Simulation summary

Crystal; Space group; observed; Method; Volume [Å³/atom]
MgAlB4 (magnesium aluminum boride); Immm, no. 71; -; GGA-PBEsol; 8.9
In2AlNP2; P3m1, no. 156; -; MACE-MPA-0 (machine-learned potential); 20.8
Cu (copper); Fm-3m, no. 225; volume = 11.79 Å³/atom (293 K, diffraction); GGA-PBEsol; 11.4
NbCrC (niobium chromium carbide); P4/nmm, no. 129; -; SevenNet-l3i5 (machine-learned potential); 11.9
delta-tungsten mononitride; P-6m2, no. 187; volume = 10.23 Å³/atom (diffraction); SevenNet-0 (machine-learned potential); 10.4
ordered HgTe0.5Se0.5; P-4m2, no. 115; -; PET-MAD-S 1.6+D3(BJ) (machine-learned potential); 32.0
Al6PAs5; Pm, no. 6; -; GGA-PBEsol; 22.5
AgAlO2 (silver aluminium oxide); C2/m, no. 12; AgAlO2 (P63/mmc): volume = 11.09 Å³/atom (diffraction); GGA-PBEsol; 10.4
GeSi2O6; C222, no. 21; -; r²SCAN; 14.5
intermetallic La2Rh2Cd; P4/mbm, no. 127; -; MACE-MPA-0 (machine-learned potential); 23.6
CaMgSi (calcium magnesium silicide); Pnma, no. 62; volume = 22.68 Å³/atom (100 K, diffraction); PET-OMat-S+D3(BJ) (machine-learned potential); 21.8
anatase titanium(IV) oxide; -; volume = 11.35 Å³/atom (298 K, diffraction); GGA-PBEsol; 11.4
TaMo2N3; R32; -; MACE-MPA-0 (machine-learned potential); 10.3
CuInSSe; P3m1, no. 156; -; PET-OMAD-S (machine-learned potential); 22.6
In2AsBr3; P4/mmm, no. 123; -; WC; 29.7
InGaS3 (indium gallium sulfide); R3c, no. 161; -; r²SCAN; 20.2
InGa5Al2P8; I-4; -; GGA-PBE; 21.9
Mg2SnGeN4; Pc, no. 7; -; GGA-PBEsol; 12.8
LuScAsP; I-4m2, no. 119; -; PET-MAD-S 1.6 (machine-learned potential); 20.8
BiSb3S3Te3; Cm, no. 8; -; PBE+D3(BJ); 27.7
Ba2SrCaTi4O12; I4/mmm, no. 139; -; MACE-MPA-0 (machine-learned potential); 12.6
pyrite-type copper diselenide; -; CuSe2 (Pnnm): volume = 19.43 Å³/atom (diffraction); GGA-PBE; 19.6
rock-salt CaSe; Fm-3m; -; PBE+D3; 26.1
intermetallic WCo2; Fd-3m, no. 227; -; PET-OMat-S (machine-learned potential); 12.0